Simulation summary

At the mBEEF level, K$_{4}$SiCN$_{4}$ (C2/m, No. 12) shows a V/N of 21 Å³ per atom.

According to mBEEF, HfMnRuRh (F$\bar{4}$3m, No. 216) has a V/N of 15 Å³ per atom.

According to MS1, PdAuCuSn$_{2}$ (P3m1, No. 156) has a V/N of 19 Å³ per atom.

According to r2SCAN, K$_{2}$WO$_{2}$F$_{4}$ (C2/m, No. 12) has a V/N of 15 Å³ per atom.

At the SevenNet-0 (machine-learned potential) level, ZnP$_{2}$ (Pna2$_{1}$, No. 33) shows a V/N of 20 Å³ per atom. In the lab, ZnP2 (P41212) shows a volume of 19.99 Å³/atom (diffraction).

At the AM05 level, SrAl$_{2}$Si$_{2}$O$_{8}$ (P$\bar{3}$, No. 147) shows a V/N of 14 Å³ per atom.

According to optB88-vdW, C15 LaCo$_{2}$ (Fd$\bar{3}$m, No. 227) has a V/N of 16 Å³ per atom.

At the SevenNet-l3i5 (machine-learned potential) level, antiperovskite Sr3SnO (Pm-3m) shows a V/N of 28 Å³ per atom.

According to r2SCAN+rVV10, chalcostibite CuSbS$_{2}$ ([001] axis strained uniaxially by -1%) has a V/N of 20 Å³ per atom. Measurements on unstrained CuSbS2 (Pnma) find a volume of 20.70 Å³/atom (diffraction).

According to BEEF-vdW, Mg$_{5}$HgO$_{6}$ (C2/m, No. 12) has a V/N of 11 Å³ per atom.

At the EAM (force field) level, Zr$_{2}$AgAl (P4/mmm, No. 123) ([110] axis strained uniaxially by +1.5%) shows a V/N of 21 Å³ per atom.

At the r2SCAN level, BaSr3Ag4P2As2 (Cm) shows a V/N of 25 Å³ per atom.

According to PBEsol, InTi$_{2}$C (R3m, No. 160) has a V/N of 15 Å³ per atom.

At the Tersoff (force field) level, cubic GaAs ([111] axis strained uniaxially by +1.2%) shows a V/N of 23 Å³ per atom. Measurements on unstrained GaAs (F-43m) find a volume of 22.59 Å³/atom (diffraction).

At the r2SCAN level, RbLiMgS$_{2}$ (I$\bar{4}$m2, No. 119) shows a V/N of 23 Å³ per atom.

According to r2SCAN, HgZnPb$_{2}$As$_{4}$ (I$\bar{4}$, No. 82) has a V/N of 28 Å³ per atom.

According to HSE06+D3(BJ), GeTe (Cmcm, No. 63) has a V/N of 29 Å³ per atom. Measurements on GeTe (Fm-3m) find a volume of 27.27 Å³/atom (diffraction).

At the r2SCAN level, NbC (P$\bar{6}$2m, No. 189) shows a V/N of 12 Å³ per atom. In experiments on NbC (Fm-3m), the volume is 11.16 Å³/atom (diffraction).

According to PBEsol, EuAgSeF (P4/nmm) (+2% uniaxial strain along [110]) has a V/N of 19 Å³ per atom. Experiment gives unstrained EuAgSeF (P4/nmm) a volume of 19.89 Å³/atom (293 K, diffraction).

At the r2SCAN+SOC level, MgLaZnIn$_{2}$ (I$\bar{4}$m2, No. 119) shows a V/N of 25 Å³ per atom.

At the LDA level, SnTe$_{3}$ (P4/mmm, No. 123) shows a V/N of 31 Å³ per atom.

According to PBEsol, Ti3C (Cmcm) has a V/N of 13 Å³ per atom.

According to PET-OMAD-S (machine-learned potential), CuGaSeS (Cc, No. 9) has a V/N of 20 Å³ per atom.

According to PET-MAD-S 1.6 (machine-learned potential), ZrAg$_{3}$ (P6$_{3}$/mmc, No. 194) has a V/N of 19 Å³ per atom.

At the HSE06 level, MoIrGeSi (Cmmm, No. 65) shows a V/N of 14 Å³ per atom.

According to r2SCAN, CuPb$_{2}$As$_{3}$ (Cc, No. 9) has a V/N of 27 Å³ per atom.

At the PET-OMat-S (machine-learned potential) level, Li2Sr2PAs (P-6m2) shows a V/N of 23 Å³ per atom.

At the rev-vdW-DF2 level, Ta$_{4}$AlGe (I422, No. 97) shows a V/N of 17 Å³ per atom.

According to rev-vdW-DF2, Sr$_{4}$ZnAu (P4/mmm, No. 123) has a V/N of 37 Å³ per atom.

According to r2SCAN, Ni$_{6}$Zn$_{2}$N (Fm$\bar{3}$m, No. 225) has a V/N of 11 Å³ per atom.

According to PET-OMAD-S+D3(BJ) (machine-learned potential), CdZn$_{2}$HgSeTe$_{3}$ (Cm, No. 8) (under biaxial strain of +2% in the (001) plane) has a V/N of 29 Å³ per atom.

According to PBEsol, Au$_{3}$Cu (P6$_{3}$/mmc, No. 194) has a V/N of 16 Å³ per atom. Measurements on Au3Cu (Pm-3m) find a volume of 15.58 Å³/atom (diffraction).